## orthorhombic PdRb2O2 (Immm, no. 71)
r2SCAN results
transverse speed of sound in a polycrystal: 2.132 km/s
elastic Debye temperature: 271.2 K

## orthorhombic Ga2Ni4CdMg (Cmmm, no. 65)
HSE03 results
calculated band gap: 0.00 eV

## CaLu2O4 (Fd-3m)
TPSS results
remark: doubtful
hole mass (harmonic mean over directions): 1.627 m_e

## tetragonal Ti3HfN2 (P4mm, no. 99)
r2SCAN results
volume: 13.0 Å³ per atom

## cubic Ni2SiGe (Fm-3m, no. 225)
rev-vdW-DF2 results
volume: 12.4 Å³ per atom

## rhombohedral Ti3La4O12 (R-3, no. 148), (11-20) plane strained biaxially by -2%
HSE06 results
calculated smallest direct gap: 4.365 eV
lab value: unstrained Ti3La4O12 (R-3): band gap 3.9 eV (powder, diffuse reflectance)

## monoclinic GaInAg2Au8 (C2/m, no. 12), C2/m-ordered
PBEsol results
density of states within about 0.4 eV of the Fermi level: 0.304 states/eV per atom

## rhombohedral KTaF6 (potassium hexafluorotantalate) (R-3m, no. 166)
PET-MAD-S 1.6 (machine-learned potential) results
lowest optical phonon at the zone centre (negative if imaginary): -110.1 cm⁻¹